Computed values

1. FeSbTe (P21/c), (11-1) surface: r2SCAN WF 4.75 eV
2. P63/mmc SrIn2P2(0001) on P42/nmc Zn3P2(101): r2SCAN+rVV10 work of interfacial separation 1.11 J m⁻², shortest nearest-neighbour distance across the interface 2.60 Å, interface dipole 0.0821 eV
3. Mg(0001)–Ti-terminated Ti2AlN(0001) interface: r2SCAN+rVV10 work of separation (WoS) 2.67 J m⁻², work of adhesion (capped at twice the metal surface energy) 1.33 J m⁻², contact angle 0 deg, interfacial distance 2.56 Å
4. orthorhombic Ge2ON2(110) grown on t-ZrO2(100): r2SCAN+rVV10 work of interfacial separation 1.98 J m⁻², shortest nearest-neighbour distance across the interface 1.77 Å, interface dipole 1.38 eV
5. cubic ZnTe(100) with a tetragonal TiAl3(001) overlayer: r2SCAN+rVV10 with HSE06 band edges (remark: this method failed a lab check: a barrier's change between two metals on one substrate) Schottky barrier height for electrons 1.62 eV, Schottky barrier height for holes 0.419 eV
6. trigonal HfSe2(0001) grown on α-Bi2Ti4O11(20-1): r2SCAN+rVV10 with HSE06 band edges E_v(HfSe2) - E_v(Bi2Ti4O11) 0.833 eV, E_c(HfSe2) - E_c(Bi2Ti4O11) -1.73 eV
7. hexagonal C(0001) grown on monoclinic CaTiSiO5(100): r2SCAN+rVV10 (remark: this method failed a lab check: work of separation) work of interfacial separation 0.339 J m⁻²
8. Fe5SiB2 (I4/mcm): r2SCAN net magnetization 1.41 μB/atom; vs measured: net moment 1.13 μB/atom (at 5 K, from the magnetisation in 5 T, on a polycrystal)